First-principles data

DFT-LDA gives iron (Fe) [Fm-3m] (remark: doubtful) a volume of 9.6 Å³/atom. When it is measured, the volume is 11.58 Å³/atom (diffraction).
MACE-MPA-0 (machine-learned potential) gives low-pressure magnesium boron nitride a volume of 12.6 Å³/atom. As measured, it has a volume of 12.46 Å³/atom (diffraction).
r2SCAN+D3(BJ) predicts that Li2TiCl6 [R-3] has a volume of 20.9 Å³/atom.
PBEsol+D3 gives Ca3SSe2 [Immm] a volume of 23.9 Å³/atom.
HSE06 hybrid DFT gives the potassium zinc lead oxide K2ZnPbO4 [P2/m] a volume of 14.2 Å³/atom.
DFT (PBEsol) gives BaSrWMoO8 [I-4] a volume of 15.4 Å³/atom.
optPBE-vdW predicts that Cs2Ca2PAs [P4mm] has a volume of 36.2 Å³/atom.
rVV10 gives Sr2Ca2IBr7 [Cm] a volume of 35.7 Å³/atom.
DFT-LDA gives the calcium tin telluride Ca2SnTe3 [Immm] (-1% uniaxial strain along [010]) a volume of 30.4 Å³/atom.
HISS gives Sr2Cr3As2O2 [I-4m2] (at 8 GPa) a volume of 15.6 Å³/atom.
HSE06 hybrid DFT predicts that Sc3AlN [Cmmm] has a volume of 17.3 Å³/atom.
DFT-LDA predicts that the lanthanum molybdenum tungsten nitride La2MoWN6 [Pm] has a volume of 12.5 Å³/atom.
HSE06 hybrid DFT gives the silver cesium aluminum fluoride AgCs2AlF6 [Fm-3m] a volume of 16.9 Å³/atom.
r2SCAN+D3(BJ)-ATM predicts that Ti4Pt4In2BiSb [I-4] (+3% uniaxial strain along [110]) has a volume of 20.2 Å³/atom.
DFT (PBEsol) gives MoSi2-type Ti2Pd (-4.5% biaxial strain in the (100) plane) a volume of 15.0 Å³/atom. Experiment gives unstrained Ti2Pd (I4/mmm) a volume of 16.00 Å³/atom (diffraction).
HSE06 hybrid DFT predicts that Al3NPAs [P3m1] (at 16 GPa) has a volume of 15.4 Å³/atom.
HISS predicts that the lutetium tantalum arsenide LuTaAs2 [P6_3/mmc] has a volume of 19.6 Å³/atom.
BEEF-vdW gives the francium molybdenum copper iodide Fr2MoCuI6 [Fm-3m] (at 1 GPa) (remark: not the ground state) a volume of 38.7 Å³/atom.
r2SCAN meta-GGA gives Nb2CuCS2 [P3m1] (at 7.5 GPa) a volume of 14.1 Å³/atom.
MS-PBEl predicts that LaRu2SiAs [I4mm] has a volume of 18.0 Å³/atom.
r2SCAN-L predicts that the beryllium lead antimonide BePbSb2 [I-42d] (+1% biaxial strain in the (100) plane) has a volume of 29.8 Å³/atom.
vdW-DF2 gives Be4CdSSe4 [Imm2] a volume of 19.9 Å³/atom.
DFT (PBEsol) predicts that the lanthanum mercury hafnium antimonide LaHgHfSb3 [P2_1/m] has a volume of 26.1 Å³/atom.
PET-OMAD-S (machine-learned potential) predicts that W2Ti2Si3Ge [Pm] has a volume of 14.9 Å³/atom.
r2SCAN+rVV10 gives HfNbSe2Te2 [P-3m1] a volume of 26.2 Å³/atom.
DFT (PBEsol) gives the indium gallium aluminum antimonide In2GaAl2Sb5 [R3m] (at 0.5 GPa) a volume of 30.9 Å³/atom.
SCAN+rVV10 predicts that the Ti-Ni-Cu-Al compound TiNiCuAl [F-43m] (+1% biaxial strain in the (001) plane) has a volume of 12.8 Å³/atom.
r2SCAN+D3(BJ)-ATM predicts that Na2ThBr3Cl3 [P31m] has a volume of 30.9 Å³/atom.
PET-OMAD-S (machine-learned potential) predicts that polar orthorhombic zirconium dioxide has a volume of 11.2 Å³/atom. In the lab, it shows a volume of 11.28 Å³/atom (diffraction).
DFT (PBEsol) gives the Co-Ag-Al compound Co2AgAl [P3m1] (-1% uniaxial strain along [1-100]) a volume of 13.0 Å³/atom.
OFR2 gives the Mg-Sc-Cu compound MgSc3Cu2 [P4/mmm] a volume of 18.8 Å³/atom.
DFT (PBEsol) predicts that GaAl2N3 [Imm2] (+2% biaxial strain in the (001) plane) has a volume of 10.9 Å³/atom.